First-principles data

LDA predicts that BiInF6 [R-3] has a single-crystal elastic constant C13 of 55.79 GPa, a single-crystal elastic constant C33 of 80.35 GPa, a single-crystal elastic constant C44 of 19.80 GPa, a Hill-averaged Poisson ratio of 0.401, an aggregate compressional wave velocity V_P of 3.590 km s⁻¹ and a polycrystalline shear wave velocity of 1.457 km s⁻¹.

HLE17 gives orthorhombic CsAg2CdF5 [Immm] (remark: doubtful) an orientationally averaged effective hole mass (harmonic average) of 3.157 m_e.

WC predicts that tetragonal CdMnO3 [I4/mcm] (remark: not the ground state) has a DOS near E_F (about ±0.2 eV) of 0.086 states/eV per atom, a spin polarisation of the electronic states near the Fermi level of 96.62 % and a max. atomic spin moment m_s of 2.682 μ_B.

PBEsol gives trigonal GaAlB2P4 [P3m1] (remark: doubtful: the gap is so narrow that the bands may be inverted) an orientationally averaged effective hole mass (harmonic average) of 0.370 m_e.

PBEsol+DMFT predicts that cubic HfNi4Cd [F-43m] has a maximum PM-phase persistent d-shell moment of 0.081 μ_B, a largest unscreened (instantaneous) d-shell local moment of 1.004 μ_B and an effective mass enhancement of 1.422.

DD-r2SCANH predicts that Sn2SeSO10 [C2] (at 6 GPa) has a theoretical smallest direct gap of 6.265 eV.

HSE06 gives orthorhombic In4AlP4Sb [Imm2] (+3% biaxial strain in the (001) plane, other dimensions held) an E_onset (α = 10 μm⁻¹) of 2.205 eV, an optical reflectance for 589 nm light of 32.69 %, a n(589 nm) of 3.624, a n(193 nm) of 1.351 and an extinction coefficient κ (λ = 193 nm) of 2.499.

r2SCAN+D3(BJ) predicts that SnSe2 [R-3m] has an atomic volume of 26.7 Å^3/atom. Measurements on SnSe2 (P-3m1) find a volume of 25.73 Å³/atom (diffraction).

PBEsol gives RuCoSi [P4/nmm] (-3% biaxial strain in the (001) plane) a theoretical bandgap energy of 0.00 eV.

HSE06 gives cubic Co3IrN [Pm-3m] (remark: doubtful: it includes the strain energy of another functional's geometry) a formation enthalpy of 0.12 eV/atom.

PET-OMat-S (machine-learned potential) predicts that trigonal TiV3Sn2Ge2 [P3m1] has a softest optical mode frequency at q = 0 (negative if unstable) of 86.30 1/cm.

HSE06 gives Cu3AsS4 [I-42m] (at 6 GPa) a theoretical smallest direct gap of 1.164 eV. As measured, Cu3AsS4 (I-42m) at ambient pressure has a band gap of 1.2 eV.